formula	symmetry	case	observed	method	mean atomic volume [A^3/atom]
orthorhombic Ti5IrO12	F222, orthorhombic	-	-	r2SCAN+U	11.6
cubic LaIrSi	P213, cubic	nonmagnetic calculation	LaIrSi (P213): volume 21.47 Å³/atom (diffraction)	DFT-r2SCAN	22.0
orthorhombic CsTbMnS3	Cmcm, orthorhombic	-	-	r2SCAN+rVV10	27.3
monoclinic Cu6IrO8	P2/m, monoclinic	-	-	DFT-r2SCAN	12.1
tetragonal Ti2Ru4SnGe	I41/amd, tetragonal	-	-	DFT-r2SCAN	14.5
triclinic copper(II) metavanadate (CuV2O6)	P-1, triclinic	-	-	DFT-HSE06	13.1
CuAu-ordered copper indium disulfide	-	-	CuInS2 (I-42d): volume 21.04 Å³/atom (diffraction)	PBE0	21.5
orthorhombic Li2NdCuOSeS	Pmmn, orthorhombic	-	-	r2SCAN+rVV10	16.3
monoclinic silver orthovanadate	-	-	volume 14.55 Å³/atom (153 K, diffraction)	HSEsol	14.3
monoclinic Ca4Cu5Ag	C2/m, monoclinic	-	-	DFT-r2SCAN	20.5
LiAg2SbS4	I-4	-	-	r2SCAN+rVV10	22.9
monoclinic Cu2CdSiS4	P21/m, monoclinic	-	Cu2CdSiS4 (Pmn21): volume 19.24 Å³/atom (diffraction)	r2SCAN+rVV10	19.3
triclinic Sb3(AsN2)(N3)8	P-1, triclinic	-	-	r2SCAN+rVV10	14.9
LiCu4O8	C2/m	-	-	DFT-r2SCAN	10.5
monoclinic lithium trivanadate (LiV3O8)	P21/m, monoclinic	-	volume 11.48 Å³/atom (diffraction)	DFT-r2SCAN	11.2
monoclinic dibismuth tetroxide (BiO2)	C2/c, monoclinic	-	BiO2 (P21/m): volume 23.80 Å³/atom (298 K, diffraction)	DFT-r2SCAN	14.3